| Formula | Symmetry | System | Method | Remark | Result | measured |
|---|---|---|---|---|---|---|
| 3R-MoSe2 | R3m, #160 | ε_[1-100] = +1.5%, uniaxial | optB86b-vdW | - | energy relative to the unstrained cell 2.180 meV/atom; uniaxial stress, positive in tension 2.340 GPa | - |
| BaZn3Ga | I4mm, #107 | - | HISS+SOC | - | density of states within about 0.2 eV of the Fermi level 0.431 states/eV per atom | - |
| NbCuAl | P6_3/mmc, #194 | - | DFT (r2SCAN) | - | calculated band gap 0.00 eV | - |
| AlAs | P42/mnm | -2.4% uniaxial strain along [110] | PET-OMat-S (machine-learned potential) | - | volume 24.4 Å³/atom | unstrained AlAs (F-43m): volume = 22.67 Å³/atom (diffraction) |
| Zr2Ru | I4/mmm | - | DFT (r2SCAN) | - | phonon-limited resistivity at 300 K 26.1 μΩ cm | - |
| MgAs2O6 | P-31m, #162 | - | r2SCAN-L | - | formation energy -1.68 eV/atom | - |
| CaMnF6 | R-3, #148 | -4.5% strain along [0001], no Poisson relaxation | DFT-LDA | - | largest spin moment on one atom 2.790 μB | - |
| CdSnSSe | P-6m2, #187 | - | hybrid DFT (HSE06) | - | calculated smallest direct gap 0.519 eV | - |
| AuSn2In | I4/mmm, #139 | at the lattice parameters of AuAg2In | hybrid DFT (HSE06) | - | calculated band gap 0.00 eV | - |
| ZnAlBO4 | I-4, #82 | +1.6% biaxial strain parallel to (001), zero out-of-plane strain | r2SCAN+D4 | - | calculated smallest direct gap 4.893 eV | - |
| Ba2SrO3 | P-3m1 | - | r2SCAN0 | - | calculated smallest direct gap 4.707 eV | - |
| zinc-blende AlN | - | sheared by +3.38% between the [110] and [001] axes | GW (G0W0 from r2SCAN) | - | calculated smallest direct gap 6.010 eV | AlN (F-43m): smallest direct gap = 5.93 eV (film, spectroscopic ellipsometry) |
| A15 V3Au | - | under biaxial strain of -1.6% in the (110) plane | DFT (r2SCAN) | - | lowest optical phonon at the zone centre (negative if imaginary) 79.18 cm⁻¹ | - |
| ScBiSbInO6 | R3, #146 | - | DFT (PBEsol) | - | calculated smallest direct gap 2.952 eV | - |
| In2PAs | C2/m | - | DFT (r2SCAN) | - | formation energy -0.24 eV/atom | - |
| NaLiTeO4 | I-4, #82 | ε_[110] = +2.4%, uniaxial | B3LYP | without LO-TO splitting | highest zone-center phonon frequency 786 cm-1 | - |
| ordered Ga0.6Al0.4P0.6Sb0.4 | Imm2, #44 | under biaxial strain of -3% in the (001) plane | DFT (PBEsol) | - | lowest optical phonon at the zone centre (negative if imaginary) 40.90 cm⁻¹ | - |
| Al4GeSb2Te | I-42m, #121 | - | DFT (PBEsol) | - | bulk modulus 54 GPa | - |
| ScAl2N3 | Immm, #71 | - | PET-OMat-S (machine-learned potential) | - | formation energy -1.41 eV/atom | - |
| rhombohedral Al4C3 | R-3m, #166 | under biaxial strain of -1.5% in the (11-20) plane | hybrid DFT (HSE06) | - | calculated band gap 1.94 eV | unstrained Al4C3 (R-3m): band gap = 3.0 eV (approximate value) |
| La2RuSe | P4/mmm, #123 | - | MACE-MPA-0 (machine-learned potential) | - | volume 27.2 Å³/atom | - |
| ordered Sn0.875Si0.125 | R3m, #160 | under biaxial strain of -0.75% in the (11-20) plane | DFT (r2SCAN) | - | lowest optical phonon at the zone centre (negative if imaginary) 30.95 cm⁻¹ | - |
| K2TlGaSe6 | Cm, #8 | - | DFT-LDA | - | volume 26.7 Å³/atom | - |
| TaGeSi | Fdd2, #43 | at the lattice parameters of MoGeSi | hybrid DFT (HSE06) | - | calculated band gap 0.00 eV | unstrained TaGeSi (phase not stated): band gap = 0 eV (metallic, no gap) |